Q: What does EAM (force field) give for Co2 Fe1 Ta2 in Immm, no. 71 (remark: doubtful: it relaxed to a cell whose proportions differ from the given one's by over 8%)?
A: The mean atomic volume is 13.7 Å^3/atom.

Q: What does DFT (PBEsol) give for Ag1 Co4 Ir1 Ti2 in P4/mmm, no. 123?
A: The mean atomic volume is 12.4 Å^3/atom.

Task: estimate the r2SCANh result for S6 Se2 Ti1 Zr3 in R$\bar{3}$m, no. 166.
Answer: mean atomic volume 23.4 Å^3/atom

Q: What does r2SCAN+D4 give for delafossite LaCuO$_2$?
A: The mean atomic volume is 18.0 Å^3/atom.
In the lab, LaCuO2 (R-3m) shows a volume of 18.10 Å³/atom (diffraction).

Q: What does DFT (PBEsol) give for As3 N1 Ru2 in Pm, no. 6?
A: The mean atomic volume is 14.6 Å^3/atom.

Q: What does rVV10 give for C$_4$H$_5$N$_3$O$_2$ in P1, no. 1 (-2% uniaxial deformation along [010])?
A: The mean atomic volume is 9.1 Å^3/atom.
In the lab, unstrained C4H5N3O2 (P1) shows a volume of 9.69 Å³/atom (105 K, diffraction).

Q: What does r2SCAN+rVV10 give for Ba1 Ge2 Ir1 Pb1 in I4mm, no. 107?
A: The mean atomic volume is 23.5 Å^3/atom.

Q: What does r2SCAN+rVV10 give for Mo1 S4 Sn1 in P2/m, no. 10?
A: The mean atomic volume is 20.9 Å^3/atom.

Task: estimate the SevenNet-0 (machine-learned potential) result for FeMnAl2 in P4/mmm.
Answer: mean atomic volume 12.1 Å^3/atom

Task: estimate the DFT (PBEsol) result for KScHf2O6 in P4/mmm (at 6 GPa).
Answer: mean atomic volume 12.6 Å^3/atom

Q: What does DFT (PBEsol) give for Bi1 N2 U2 in I4/mmm, no. 139?
A: The mean atomic volume is 18.3 Å^3/atom.
Experiment gives it a volume of 19.37 Å³/atom (diffraction).

Q: What does DFT (PBEsol) give for N5 Ta3 in Cmcm, no. 63 (-3% uniaxial deformation along [100])?
A: The mean atomic volume is 12.6 Å^3/atom.
Experimentally, unstrained N5 Ta3 (Cmcm) has a volume of 12.82 Å³/atom (diffraction).

Task: estimate the GAM result for rock-salt TlCl in Fm-3m (-2% biaxial strain in the (110) plane).
Answer: mean atomic volume 35.5 Å^3/atom
Measurements on unstrained TlCl (Pm-3m) find a volume of 29.68 Å³/atom (diffraction).

Q: What does N12 give for SrPdCu4 in P-6m2 (-0.75% biaxial strain in the (0001) plane)?
A: The mean atomic volume is 16.1 Å^3/atom.

Task: estimate the optPBE-vdW result for C22 F14 in C2/m, no. 12 (under 4 GPa).
Answer: mean atomic volume 10.7 Å^3/atom
In the lab, C22 F14 (C2/m) at ambient pressure shows a volume of 12.50 Å³/atom (diffraction).

Q: What does PET-MAD-S 1.6 (machine-learned potential) give for F6 Na1 Rb2 Zn1 in Fm$\bar{3}$m, no. 225?
A: The mean atomic volume is 14.8 Å^3/atom.